crystal  space group  system  functional  remark  result  expt.
tetragonal FeCoS2  P-4m2  -  r2SCAN+rVV10  -  lowest optical-branch frequency at the BZ center (negative for an imaginary mode) 239.4 cm^-1  -
cubic Nb2MoRu  Fm-3m  -  r2SCAN meta-GGA  -  formation energy -0.29 eV/atom  -
trigonal BaSr2NiSi2O8  P-3m1  -  HSE06 hybrid DFT  -  ρ 5.047 g/cm³; mean NN distance 1.847 Å; cell parameter a 5.487 Å; length of lattice vector c 7.008 Å; ⟨d⟩ from the Ni site to its 6 NNs 2.082 Å  -
rhombohedral Li2TlAsBr6  R-3  -  DFT (PBEsol)  -  lowest optical-branch frequency at the BZ center (negative for an imaginary mode) 33.36 cm^-1; relative permittivity εr (electronic contribution, averaged over directions) 4.649; isotropically averaged refractive index n(λ → ∞) 2.156  -
Mg4CdZnO6  C2/m  -  HSE06 hybrid DFT  -  calculated Eg 4.18 eV  -
chalcopyrite magnesium germanium arsenide  -  -  DFT-LDA  -  calculated Eg 0.72 eV  -
triclinic ordered Sn0.75Ge0.25S2  P1  -  HSE06 hybrid DFT  -  ρ 3.255 g/cm³; mean NN distance 2.322 Å; cell parameter a 6.090 Å; lattice parameter b 6.284 Å; length of lattice vector c 10.42 Å; mean Sn–neighbor distance (4 nearest neighbors) 2.413 Å  -
hexagonal Mg3Ir2RhSi3  P-62m  -  DFT-LDA  -  electronic density of states near the Fermi level (within about 0.2 eV) 0.444 states/eV per atom  -
InAl3P3As  P3m1  -  PET-OMat-S (machine-learned potential)  -  mean atomic volume 22.8 Å^3/atom  -
rhombohedral ScAu2Ga4  R-3m  -  SevenNet-0 (machine-learned potential)  doubtful: it relaxed to a cell whose proportions differ from the given one's by over 8%; without LO-TO splitting  maximum zone-center phonon frequency (no LO-TO splitting) 173 cm^-1  -
monoclinic ordered Al0.5Ga0.5  Cm  -  PET-OMAD-S (machine-learned potential)  -  highest Gamma-point phonon wavenumber of the calculated cell 379.4 cm^-1  -
LaCu2Zn2  I4/mmm  +1% biaxial strain in the (110) plane  r2SCAN meta-GGA  -  lowest optical-branch frequency at the BZ center (negative for an imaginary mode) 87.83 cm^-1  -
ScAl2N3  I-4m2  -1% uniaxial strain along [001]  r2SCAN meta-GGA  -  strain energy 0.545 meV/atom; σ (uniaxial, tension positive) -1.388 GPa  -
rhombohedral CaBi2ZrO6  R3  under an applied pressure of 6 GPa  DFT (PBEsol)  -  calculated Eg 3.04 eV  -
hcp zinc  P6_3/mmc  hexagonal close-packed starting structure  optB88-vdW  -  electronic density of states near the Fermi level (within about 0.2 eV) 0.188 states/eV per atom; mean magnitude of the group velocity on the Fermi surface 14.32 10⁵ m/s; ħω_p (directional average) 9.226 eV; unscreened plasma energy in the basal plane 8.649 eV; c-axis Drude plasma frequency 10.28 eV; direction-averaged ρλ 9.129 10⁻¹⁶ Ω m²  plasma energy 10 eV
cubic RuNi3Si8  Pm-3m  -  r2SCAN meta-GGA  -  cell parameter a 5.443 Å; ρ 5.169 g/cm³; mean NN distance 2.347 Å; d_min(Ru–first shell) 2.401 Å; longest Ru bond length in the first coordination shell 2.401 Å  -
hexagonal BaCdBO3F  P-6  -  r2SCAN meta-GGA  -  ρ 5.204 g/cm³; mean NN distance 1.824 Å; cell parameter a 5.214 Å; length of lattice vector c 4.439 Å; ⟨d⟩ from the Cd site to its 5 NNs 2.213 Å  -
CuO2F6  P-1  at 1 GPa  DFT-LDA  -  calculated Eg 0.00 eV  -
MoW3  Immm  -1% biaxial strain in the (010) plane  HSEsol  -  electronic density of states near the Fermi level (within about 0.2 eV) 0.347 states/eV per atom; mean magnitude of the group velocity on the Fermi surface 8.876 10⁵ m/s; strain energy 5.812 meV/atom; mean in-plane stress (negative in compression) -6.197 GPa  -
tetragonal Rb2MnI4  I4/mmm  under biaxial strain of -2.25% in the (001) plane, other dimensions fixed  r2SCAN+rVV10  -  largest on-site spin moment 4.551 μ_B  -
trigonal ordered Cd0.625Hg0.375S  P3m1  -1% biaxial strain parallel to (0001)  DFT (PBEsol)  -  strain energy 1.490 meV/atom; mean in-plane stress (negative in compression) -0.958 GPa  -
tetragonal ordered Mg0.5Zn0.5Te  I-42d  -  DFT (PBEsol)  -  lowest optical-branch frequency at the BZ center (negative for an imaginary mode) 50.69 cm^-1; direction-averaged lattice contribution to the thermal conductivity at 300 K 9.520 W m⁻¹ K⁻¹; phonon thermal conductivity perpendicular to the c-axis at 300 K 9.204 W m⁻¹ K⁻¹; κph ∥ c at 300 K 10.15 W m⁻¹ K⁻¹; Tr(κL)/3 at 300 K with zero isotopic mass variance 9.802 W m⁻¹ K⁻¹  -
tetragonal SrGaAlS4  P4/nbm  -  CAM-B3LYP  -  bulk modulus B0 37 GPa  -
trigonal SrMgCu2Ge2  P-3m1  -  DFT (PBEsol)  -  resistivity ρ at 300 K 18.1 μΩ cm  -
tetragonal Ba4Ca3ScSb4  I-42m  -  DFT (PBEsol)  -  ρ 4.817 g/cm³; mean NN distance 3.256 Å; cell parameter a 6.865 Å; length of lattice vector c 17.58 Å; mean Ca–neighbor distance (8 nearest neighbors) 3.303 Å; mean Sc–neighbor distance (8 nearest neighbors) 3.247 Å  -
rock-salt hafnium carbide  -  -  r2SCAN meta-GGA  -  mean atomic volume 12.5 Å^3/atom  -
rhombohedral BaSbO3  R-3  -1.5% biaxial strain parallel to (11-20)  GW (G0W0 from r2SCAN)  -  calculated Eg 1.70 eV  unstrained BaSbO3 (breathing-distorted cubic perovskite, Fm-3m): smallest direct gap 2.54 eV (powder, 300 K, diffuse reflectance spectroscopy)
hexagonal Hf3NbC2N2  P-6m2  -  SevenNet-l3i5 (machine-learned potential)  -  formation energy -1.11 eV/atom  -
tetragonal MgFeO2  P4/mmm  -  r2SCAN meta-GGA  doubtful: the run may have ended in a false, metastable or unconverged electronic or spin state  lowest optical-branch frequency at the BZ center (negative for an imaginary mode) 219.6 cm^-1  -
trigonal LaLi2InO4  P-3m1  -  RPA@r2SCAN  -  formation energy -2.28 eV/atom  -
CaAl2S4  P-42m  -  HSE12  -  calculated lowest direct bandgap 4.281 eV; elastic tensor component C11 60.80 GPa; elastic tensor component C12 52.06 GPa; elastic tensor component C13 27.79 GPa; elastic tensor component C33 76.51 GPa; elastic tensor component C44 -0.80 GPa  CaAl2S4 (Fddd): optical gap 4.83 eV (at 13 K, by optical absorption, on a single crystal)
orthorhombic NbMo2Al  Ama2  -  PET-MAD-S 1.6 (machine-learned potential)  without LO-TO splitting  maximum zone-center phonon frequency (no LO-TO splitting) 338 cm^-1  -